Calculated properties

Au3Cu5 in Cmmm, at 9 GPa by r2SCAN meta-GGA → lattice constant a 7.341 Å, lattice constant b 7.600 Å, lattice constant c 3.774 Å, density 14.33 g/cm³, mean distance to the nearest neighbour 2.595 Å, shortest distance from Au to its first shell of neighbours 2.566 Å
Al1 Ga3 N2 P2 in R3m by r2SCAN meta-GGA → lattice constant a 3.519 Å, lattice constant c 34.84 Å, density 4.348 g/cm³, mean distance to the nearest neighbour 2.049 Å
Ni2Se in Cmcm by r2SCAN+rVV10 → lattice constant a 3.525 Å, lattice constant b 14.48 Å, lattice constant c 3.581 Å, density 7.134 g/cm³, mean distance to the nearest neighbour 2.289 Å
η-AuSn4 in Ccce, uniaxially strained by +3% along [100] by r2SCAN meta-GGA → lattice constant a 6.684 Å, lattice constant b 11.81 Å, lattice constant c 6.517 Å, density 8.675 g/cm³, mean distance to the nearest neighbour 2.895 Å, shortest distance from Au to its first shell of neighbours 2.895 Å; vs measured: AuSn4 (Ccce): a = 6.547, b = 11.757, c = 6.496 Å (X-ray diffraction, on the paper's own axes); unstrained AuSn4 (η, PtSn4 type, Aea2): density 9.2 g/cm³
CdIn4P4Se in R3m by HSE06 hybrid DFT → lattice constant a 4.193 Å, lattice constant c 51.79 Å, density 4.893 g/cm³, mean distance to the nearest neighbour 2.554 Å
Cd2 Se3 Te2 Zn3 in R3m by r2SCAN meta-GGA → lattice constant a 4.253 Å, lattice constant c 52.58 Å, density 5.524 g/cm³, mean distance to the nearest neighbour 2.555 Å, shortest distance from Te to its first shell of neighbours 2.623 Å, longest distance from Te to its first shell of neighbours 2.798 Å
Al3 Pd1 Zr2 in R-3m by r2SCAN meta-GGA → lattice constant a 5.345 Å, lattice constant c 12.62 Å, density 5.904 g/cm³, mean distance to the nearest neighbour 2.753 Å, shortest distance from Al to its first shell of neighbours 2.608 Å, longest distance from Al to its first shell of neighbours 2.672 Å
TiMoCu in P4/nmm by r2SCAN meta-GGA → lattice constant a 3.136 Å, lattice constant c 8.834 Å, density 7.928 g/cm³, mean distance to the nearest neighbour 2.624 Å
Ir3 V2 in Immm, under 12 GPa by r2SCAN meta-GGA → lattice constant a 2.687 Å, lattice constant b 3.619 Å, density 16.93 g/cm³, mean distance to the nearest neighbour 2.597 Å, mean distance from the Ir site to its 12 nearest neighbours 2.664 Å
Cu2HfP2 in P-3m1 by r2SCAN meta-GGA → lattice constant a 3.779 Å, lattice constant c 6.127 Å, density 8.054 g/cm³, mean distance to the nearest neighbour 2.369 Å; vs measured: a = 3.799, c = 6.16 Å (powder)
As1 Ir1 Te1 in Pmn21 by r2SCAN meta-GGA → lattice constant a 3.941 Å, lattice constant b 5.067 Å, lattice constant c 6.211 Å, density 10.57 g/cm³, mean distance to the nearest neighbour 2.532 Å; vs measured: As1 Ir1 Te1 (pyrite type, Pa-3): density 11.19 g/cm³ (298 K, X-ray density)
Ba1 Nb2 O8 Ti1 in P-3m1, uniaxially strained by +3% along [11-20] by r2SCAN meta-GGA → lattice constant a 5.746 Å, lattice constant c 7.020 Å, density 4.036 g/cm³, mean distance to the nearest neighbour 1.922 Å, shortest distance from Ti to its first shell of neighbours 1.939 Å, longest distance from Ti to its first shell of neighbours 1.957 Å